Calculated properties

[r2SCAN+D3(BJ)-ATM] M'-yttrium tantalate [No. 13], Mo_Ta center, sublattice concentration 1/4 (remark: doubtful: differences from other cells or methods may come from unequal k-meshes, smearings or other settings): maximum spin magnetic moment on a single atom = 0.548 Bohr magnetons
[DFT (r2SCAN)] Ca3Co4Ga2 [No. 12], (001) face, 7.7 Å thin film: maximum spin magnetic moment on a single atom = 1.704 Bohr magnetons
[TASK] MoTlOI4 [No. 5], nanosheet, 2-layer stack (remark: not the ground state): maximum spin magnetic moment on a single atom = 1.028 Bohr magnetons
[DFT (PBEsol)] Y6IrO12 [No. 148]: maximum spin magnetic moment on a single atom = 1.137 Bohr magnetons
[DFT (PBEsol)] Mg2Co3CuO8 [No. 160]: maximum spin magnetic moment on a single atom = 0.381 Bohr magnetons
[hybrid DFT (HSE06)] KLiRhF6 [P312]: maximum spin magnetic moment on a single atom = 0.571 Bohr magnetons
[HSEsol] ErSeO3Cl [No. 62], (010) face, 3.5 Å thin film: maximum spin magnetic moment on a single atom = 2.947 Bohr magnetons
[DFT (r2SCAN)] TaRuO4 [No. 109], (110) face, 9.6 Å thin film: maximum spin magnetic moment on a single atom = 0.776 Bohr magnetons
[DFT (PBEsol)] O3-NaCoO2 [R-3m], (11-20) surface, 7.2 Å film: maximum spin magnetic moment on a single atom = 2.517 Bohr magnetons
[DFT (r2SCAN)] TaV2MoO6 [P1] (remark: doubtful): maximum spin magnetic moment on a single atom = 2.111 Bohr magnetons
[DFT (PBEsol)] Co2AsO4Cl [No. 11]: maximum spin magnetic moment on a single atom = 2.472 Bohr magnetons
[vdW-DF-C09] FeCl3 (ferric chloride) [No. 1]: maximum spin magnetic moment on a single atom = 3.606 Bohr magnetons; vs experiment: FeCl3 (R-3): ordered moment 4.3 μB (for Fe, 4.2 K)
[DFT (PBEsol)] Sc2V2O7 [No. 12], (010) face, 4.4 Å thin film: maximum spin magnetic moment on a single atom = 0.723 Bohr magnetons
[r2SCAN+rVV10] Mn2SbVO6 [No. 14], (010) face, 5.4 Å thin film (remark: not the ground state): maximum spin magnetic moment on a single atom = 4.256 Bohr magnetons
[DFT (PBEsol)] TiSnPt2S8 [P2/m], neutral Sn-on-S antisite (site 4 of 4), 24-atom cell: maximum spin magnetic moment on a single atom = 0.000 Bohr magnetons
[DFT (r2SCAN)] GdP5 [P21/m]: maximum spin magnetic moment on a single atom = 7.066 Bohr magnetons
[HSEsol] Cr3Se8 [No. 148]: maximum spin magnetic moment on a single atom = 2.987 Bohr magnetons
[PBEsol+SOC] GdTaO4 (gadolinium tantalate) [No. 13], (010) face, 10.9 Å thin film: maximum spin magnetic moment on a single atom = 6.743 Bohr magnetons, maximum absolute local orbital moment = 0.015 Bohr magnetons
[DFT (r2SCAN)] Mn3WO6 [No. 146]: maximum spin magnetic moment on a single atom = 4.266 Bohr magnetons; vs experiment: ordered moment 4.2 μB (Ni3TeO6-type, for Mn, 5 K, neutron powder diffraction)
[DFT (PBEsol)] CrSbSe [No. 198], (001) face, 9.4 Å thin film: maximum spin magnetic moment on a single atom = 2.943 Bohr magnetons
[DFT (r2SCAN)] BaMoF6 [No. 166]: maximum spin magnetic moment on a single atom = 1.291 Bohr magnetons
[DFT (r2SCAN)] MgPt2Ni [No. 139], (100) face, 3.9 Å thin film: maximum spin magnetic moment on a single atom = 0.823 Bohr magnetons
[LMBJ] tetragonal strontium tungstate, Hf_W center, Hf doping level: 25% (remark: doubtful: the cells may differ in a second way, such as a distortion that only some of them made, so their differences needn't come from the stated change): maximum spin magnetic moment on a single atom = 0.772 Bohr magnetons
[HISS] HfMoO4 [No. 141], (110) face, 7.0 Å thin film: maximum spin magnetic moment on a single atom = 1.383 Bohr magnetons